Benchmark for C14H15NO2 (P-1)

### Volume
| source | value | notes |
|---|---|---|
| r2SCAN+rVV10 | 8.4 Å³/atom | calculated |
| expt. | 8.68 Å³/atom | 293 K, diffraction |